Simulation summary

FeZnSb6 (C2/m) | r²SCAN+rVV10 | average volume per atom: 26 A^3/atom
ThRh3 (Pm-3m, cubic) | DFT-r2SCAN | average volume per atom: 17 A^3/atom [observed: volume 18.17 Å³/atom (diffraction)]
FrBaPS4 (Pnma, orthorhombic) | r²SCAN+rVV10 | average volume per atom: 29 A^3/atom
Ti2Cu2Zn (I4/mmm, tetragonal) | DFT-r2SCAN | average volume per atom: 14 A^3/atom
Sr6N3H2Cl (P-3m1, trigonal) | DFT-r2SCAN | average volume per atom: 21 A^3/atom
Sc5Si3 (I4/mcm, tetragonal) | DFT-r2SCAN | average volume per atom: 20 A^3/atom
Ta5Cr4Al (P4/mmm, tetragonal) | DFT-r2SCAN | average volume per atom: 15 A^3/atom
ScNiBC (P4/nmm, tetragonal) | DFT-r2SCAN | average volume per atom: 11 A^3/atom
Hf3PdPt2ZnIn2 (Amm2, orthorhombic) | DFT-r2SCAN | average volume per atom: 18 A^3/atom
Ba2Ag5In5 (Amm2, orthorhombic) | DFT-r2SCAN | average volume per atom: 26 A^3/atom
Ca3Ni7Pt2 (R-3m, rhombohedral) | DFT-r2SCAN | average volume per atom: 15 A^3/atom
Na3Ce2AcS6 (C2/m, monoclinic) | r²SCAN+rVV10 | average volume per atom: 25 A^3/atom
ZrAg2Zn3 (P4/mmm, tetragonal) | DFT-r2SCAN | average volume per atom: 16 A^3/atom
In3TiCl6 (P21/c, monoclinic) | r²SCAN+U+rVV10 | average volume per atom: 27 A^3/atom
Ti5Nb5Sn6 (Amm2, orthorhombic) | DFT-r2SCAN | average volume per atom: 19 A^3/atom
RbCoTiSe3 (P21/m, monoclinic) | DFT-r2SCAN | average volume per atom: 25 A^3/atom